| Crystal | Space group | Case | experimental value | Theory | Remark | Result |
|---|---|---|---|---|---|---|
| LiZrRhSn | #216 | (001)-plane biaxial strain: -2.25%, cell clamped out of plane | - | GW (G0W0@HSE06) | - | calculated band gap Eg 1.9 eV |
| monoclinic WO3 | #14 | under uniaxial strain of -3% in the [100] direction, other dimensions fixed | - | DFT-PBEsol | without LO-TO splitting | ω_max(Γ) 1061 1/cm |
| Co4NiPd3Si4 | #121 | - | - | DFT-PBEsol | - | ΔHf -0.3 eV/atom |
| IrAgIn2 | #47 | - | - | PET-MAD-S 1.6 (machine-learned potential) | doubtful: it relaxed to a cell whose proportions differ from the given one's by over 8% | Voigt–Reuss–Hill shear modulus 22.59 GPa; aggregate Young's modulus Y (VRH) 62.98 GPa; ν (Hill average) 0.394; vL (polycrystal) 3.271 km s⁻¹; shear sound speed (polycrystalline) 1.369 km s⁻¹; elastic-constant Debye temperature TD 175.1 K |
| Sc6Sb2PS3 | C2/m | - | - | DFT (r2SCAN) | - | V/N 20 A^3/atom |
| MnNi3Ga2 | #164 | ε_biax = -1.5% in the (0001) plane | - | HSEsol | - | calculated band gap Eg 0.0 eV |
| TiO2-II | #60 | ε_biax = -1.5% in the (001) plane | unstrained TiO2 (P42/mnm): volume = 10.41 Å³/atom (diffraction) | DFT (LDA) | - | V/N 10 A^3/atom |
| 2-MnP4 | - | ε_biax = +1% in the (010) plane | unstrained MnP4 (P-1): volume = 14.61 Å³/atom (diffraction) | DFT (r2SCAN) | - | V/N 15 A^3/atom |
| BaCu2GeS3Se | #1 | ε_biax = -1% in the (100) plane | - | DFT (r2SCAN) | - | lowest zone-center optical phonon frequency (negative if imaginary) 31.71 1/cm |
| AlN | #216 | +0.75% strain applied along the [111] axis | unstrained AlN (P63mc): volume = 10.43 Å³/atom (diffraction) | DFT (LDA) | - | V/N 10 A^3/atom |
| CsRb2KS2 | #115 | - | - | SevenNet-l3i5+D3(BJ) (machine-learned potential) | - | ΔHf -1.1 eV/atom |
| Sr3CaTe4 | #65 | - | - | SevenNet-0 (machine-learned potential) | - | ΔHf -1.7 eV/atom |